formula; space group; system; method; volume [Å³/atom]; measured
osbornite (titanium(III) nitride); -; -; DFT-PBEsol; 9; volume 9.51 Å³/atom (diffraction)
zinc-blende ZnO; -; under an applied pressure of 6 GPa; DFT-PBEsol; 11; ZnO (P63mc) at ambient pressure: volume 11.80 Å³/atom (diffraction)
CsCl-type MgY; -; uniaxial strain ε = +2.4% along [110]; DFT (r2SCAN); 28; unstrained MgY (Pm-3m): volume 27.65 Å³/atom (diffraction)
MgZnTe₂; P-4m2; -; DFT-PBEsol; 31; -
elemental lead; Fm-3m; -; DFT-PBEsol; 30; volume 30.32 Å³/atom (diffraction)
BeZnSe₂; R3m; -; PET-OMAD-S (machine-learned potential); 20; -
Na₅Li₃Te₄; P-43m; -; DFT-PBEsol; 29; -
alpha-TiPt; -; -; PET-OMat-S (machine-learned potential); 16; TiPt (Pm-3m): volume 16.26 Å³/atom (diffraction)